{"formula": "ordered Al₀.₅In₀.₅N", "sg": "No. 8", "case": "(001) plane strained biaxially by +1.5%, remaining dimensions unchanged", "experiment": "Al0.5In0.5N (alloy, wurtzite, P63mc): optical gap = 2.56 eV (film, sputtered on sapphire, degenerate n-type 10^20-10^21 cm-3, Burstein-Moss shifted)", "xc": "vdW-DF2", "theoretical minimum direct band gap [eV]": 1.372}
{"formula": "GeSi₅", "sg": "No. 44", "xc": "PBE0@PBE", "theoretical minimum direct band gap [eV]": 2.213}
{"formula": "COSSi₂", "sg": "No. 9", "case": "-2.4% [010] uniaxial strain, lateral dimensions fixed", "xc": "PBE0@PBE", "theoretical minimum direct band gap [eV]": 4.727}
{"formula": "rock-salt MgTe", "case": "under biaxial strain of +0.5% in the (001) plane", "experiment": "unstrained MgTe (F-43m): band gap = 3.6 eV", "xc": "DFT-PBE", "theoretical minimum direct band gap [eV]": 2.262}
{"formula": "I₄PbSn", "sg": "No. 166", "xc": "PBEsol0", "theoretical minimum direct band gap [eV]": 3.095}
{"formula": "CdI2-type HfSe₂", "experiment": "smallest direct gap = 2.02 eV (1T, reflectivity)", "xc": "DFT (LDA)", "remark": "doubtful: the gap is so narrow that the bands may be crossed or inverted", "theoretical minimum direct band gap [eV]": 1.198}
{"formula": "As₂GaK₂Na", "sg": "No. 72", "case": "under biaxial strain of -2% in the (001) plane", "xc": "PBE0@PBE", "theoretical minimum direct band gap [eV]": 2.401}
{"formula": "Al₆As₅Sb", "sg": "No. 1", "case": "same cell size and shape as Ga₆As₅Sb", "xc": "HSEsol", "theoretical minimum direct band gap [eV]": 1.832}
{"formula": "B₂NP", "sg": "No. 156", "case": "+1% [1-100] uniaxial strain, lateral dimensions fixed", "xc": "BLYP", "theoretical minimum direct band gap [eV]": 1.103}
{"formula": "GeO₄Zr", "sg": "No. 65", "xc": "HSE03", "theoretical minimum direct band gap [eV]": 2.670}
{"formula": "AlHf₂LiO₆", "sg": "No. 25", "case": "same cell size and shape as LiAlTi₂O₆", "xc": "DFT-HSE06", "theoretical minimum direct band gap [eV]": 4.658}
{"formula": "ordered K₀.₅Li₀.₅O₄I", "sg": "No. 166", "case": "under 2.5 GPa pressure", "xc": "HSE06@PBE", "theoretical minimum direct band gap [eV]": 4.029}